First-principles data

At the r2SCAN meta-GGA level, rhombohedral W2OsC (R-3m) shows an E_form of 0.16 eV atom⁻¹.

According to r2SCAN+rVV10, monoclinic LaBiSnO6 (P2/c) has a volume of 13.7 Å³ per atom.

At the r2SCAN meta-GGA level, monoclinic BaBiCuF7 (P21/c) (remark: the magnetic order is undecided) shows a maximum local magnetic moment of 0.76 μB, a μ_0M of 0.00 T and an energy of the lowest non-ferromagnetic order relative to the ferromagnetic state of 0.0 meV per magnetic atom.

At the r2SCAN+U level, Sr3LaMo3O12 (P-1) shows a maximum local magnetic moment of 1.56 μB and an energy of the lowest non-ferromagnetic order relative to the ferromagnetic state of -24 meV per magnetic atom.

According to r2SCAN meta-GGA, tetragonal ScNbGa (001) (P4/nmm) has an electron work function of 3.42 eV.

At the r2SCAN meta-GGA level, LaNdMn4GeSi3 (Amm2) shows a bulk elastic modulus of 87 GPa.

According to r2SCAN meta-GGA, MoO (P21/m) has a volume of 12.2 Å³ per atom.

At the r2SCAN meta-GGA level, Sr4Pt5 (Cmce) shows an E_form of -0.90 eV atom⁻¹.

At the r2SCAN meta-GGA level, orthorhombic Co3Si (Cmcm) shows a bulk elastic modulus of 227 GPa.

At the r2SCAN meta-GGA level, orthorhombic GdSc3O6 (Pcca) shows an E_form of -3.79 eV atom⁻¹.

At the DFT (PBEsol) level, the (221) surface of Nb2V10Au3Hg (Pmmm) shows a surface formation energy of 2.37 J/m2.

According to optB86b-vdW, rhombohedral TiTl2 (R-3m) has a magnetic moment of 0.00 μB per atom.

According to r2SCANh, orthorhombic MgAl2S4 (Pnma) has a calculated electronic band gap of 4.15 eV. Experimentally, it has a band gap of 4.33 eV (single crystal, 13 K, optical absorption).

According to r2SCAN meta-GGA, rhombohedral Ca3As2 (11-20) (R-3c) has a surface formation energy of 0.77 J/m2.

At the r2SCAN meta-GGA level, monoclinic Ce3EuErN5 (P21/m) (remark: 4f moments left out; the magnetic order is undecided) shows a maximum local magnetic moment of 6.52 μB, a μ_0M of 0.00 T, a magnitude of the spin polarisation P at the Fermi energy of 0.00 % and an energy of the lowest non-ferromagnetic order relative to the ferromagnetic state of -2 meV per magnetic atom.

At the r2SCAN+rVV10 level, tetragonal MnCu4C2S2 (P-42m) shows a volume of 14.4 Å³ per atom.